Calculated properties

Q: What does r2SCAN meta-GGA give for scheelite-type CaMoO4 (I41/a, no. 88) (biaxially strained by +1% in the (110) plane)?
A: The strain energy Es is 1.152 meV atom⁻¹ and the mean in-plane stress (negative in compression) is 1.418 GPa.

Task: estimate the r2SCAN meta-GGA result for BaCaSn (P4/nmm).
Answer: formation energy from the elements -0.81 eV atom⁻¹

Task: estimate the PET-MAD-S 1.6 (machine-learned potential) result for B2LaORh2 (I4/mmm, no. 139) (under +4.5% shear between [110] and [001]) (remark: without LO-TO splitting).
Answer: maximum zone-center phonon frequency (no LO-TO splitting) 665 cm^-1

Q: What does mBJ give for Ca6Te2Se3 (C2/m)?
A: The computed electronic band gap is 0.70 eV.

Q: What does PBEsol+D3(BJ) give for Hg2MgTe3 (Imm2, no. 44)?
A: The computed electronic band gap is 0.49 eV.

Q: What does HSE06 hybrid DFT give for In4N5Y (I-4m2, no. 119)?
A: The computed electronic band gap is 0.93 eV.

Task: estimate the WC result for In2SbTe (P4/mmm, no. 123) (remark: without LO-TO splitting).
Answer: maximum zone-center phonon frequency (no LO-TO splitting) 135 cm^-1

Task: estimate the DFT (PBEsol) result for ordered NbAs0.25P0.75 (C2, no. 5) (biaxially strained by +1.5% in the (001) plane).
Answer: average DOS within approximately ±0.2 eV of the Fermi level 0.131 states/eV per atom, strain energy Es 9.642 meV atom⁻¹ and mean in-plane stress (negative in compression) 6.216 GPa

Task: estimate the DFT (PBEsol) result for Ca4GeAs (P4/mmm).
Answer: K0 41 GPa

Task: estimate the DFT (PBEsol) result for GeMgO4Zn (Imma, no. 74).
Answer: average electronic part of the relative permittivity 4.048 and direction-averaged n(0) 2.012

Task: estimate the DFT-LDA result for Ta2CrIr (P4/mmm) (-2.4% biaxial strain in the (001) plane).
Answer: volume per atom 14.5 Å3/atom

Q: What does r2SCAN meta-GGA give for Br5ClCsInZn (P1, no. 1)?
A: The volume per atom is 36.4 Å3/atom.

Task: estimate the MS-B86bl result for MoTaW4 (Cmmm, no. 65).
Answer: volume per atom 16.0 Å3/atom

Q: What does r2SCAN meta-GGA give for AgF6Sb (R-3, no. 148) (external pressure of 3 GPa)?
A: The static εr is 5.0.

Q: What does HSE06+D3(BJ) give for ClScSe (P63mc, no. 186)?
A: The computed electronic band gap is 2.90 eV.

Q: What does r2SCAN meta-GGA give for O2Sc (C2/m, no. 12)?
A: The frequency of the lowest Γ-point optical mode (negative values denote imaginary frequencies) is 197.7 cm^-1.

Q: What does GW (G0W0@r2SCAN) give for Ca2LiPSe (P4/mmm, no. 123) ((001) in-plane biaxial strain of -4.5%, no out-of-plane cell relaxation)?
A: The computed electronic band gap is 2.64 eV.

Task: estimate the r2SCAN+D3(BJ) result for SnSTe (P63mc) (-1% uniaxial strain along [1-100]) (remark: without LO-TO splitting).
Answer: maximum zone-center phonon frequency (no LO-TO splitting) 289 cm^-1

Q: What does HSE06+D3(BJ) give for Cl6Rb2Zr (R-3, no. 148)?
A: The volume per atom is 27.9 Å3/atom.
As measured, Cl6Rb2Zr (Fm-3m) has a volume of 29.29 Å³/atom (diffraction).

Task: estimate the r2SCAN meta-GGA result for B6P (R-3m, no. 166).
Answer: electron effective mass 0.36 m0

Q: What does optB88-vdW give for As2BaPd (Cmcm, no. 63)?
A: The volume per atom is 24.7 Å3/atom.

Q: What does r2SCAN meta-GGA give for Al6WO12 (R-3) (at 4 GPa)?
A: The ΔV/V is -1.594 %.

Q: What does DFT (PBEsol) give for In4Al2NSbAs4 (Pm) (+1.5% uniaxial strain along [100], other dimensions held) (remark: without LO-TO splitting)?
A: The maximum zone-center phonon frequency (no LO-TO splitting) is 479 cm^-1.

Task: estimate the r2SCAN meta-GGA result for AgCdCuS2SnTe2 (C2, no. 5).
Answer: ρ 5.528 g/cm3, mean nearest-neighbour distance 2.469 Å, unit-cell edge length a 8.472 Å, unit-cell parameter b 11.82 Å, c-axis lattice parameter 5.997 Å and ∠(a, c) of the conventional cell 133.8 degrees

Q: What does r2SCAN meta-GGA give for Cl6GaMgTl (P312, no. 149)?
A: The electron effective mass is 1.23 m0.

Q: What does HSE06 hybrid DFT give for Nb5Ti (Cmmm, no. 65)?
A: The computed electronic band gap is 0.00 eV.

Task: estimate the DFT (PBEsol) result for magnetite (Fe3O4) (Fd-3m, no. 227) (external pressure of 10 GPa) (remark: doubtful: the run may have ended in a false, metastable or unconverged electronic or spin state).
Answer: maximum atom-resolved spin moment 3.081 μ_B
In experiments on Fe3O4 (Fd-3m) at ambient pressure, the ordered moment is 4 μB (powder, for Fe, 298 K, A (tetrahedral) site, room temperature uncertain).

Q: What does DFT (PBEsol) give for FOY (P21/c, no. 14) (remark: without LO-TO splitting)?
A: The maximum zone-center phonon frequency (no LO-TO splitting) is 602 cm^-1.

Q: What does BEEF-vdW give for Pb4Cd2Se5Te (P-3m1)?
A: The volume per atom is 29.5 Å3/atom.

Q: What does r2SCAN meta-GGA give for HfTiNb6 (Cmmm)?
A: The average DOS within approximately ±0.2 eV of the Fermi level is 1.546 states/eV per atom.

Task: estimate the HSE06 hybrid DFT result for Ba2Zn2Al (Immm).
Answer: formation energy from the elements -0.21 eV atom⁻¹

Task: estimate the PBEsol+DMFT result for B35 FeGe (-3.6% axial strain in the [1-100] direction).
Answer: computed electronic band gap 0.00 eV
Experimentally, unstrained FeGe (hexagonal kagome (CoSn type), P6/mmm) has a band gap of 0 eV (metallic, no gap).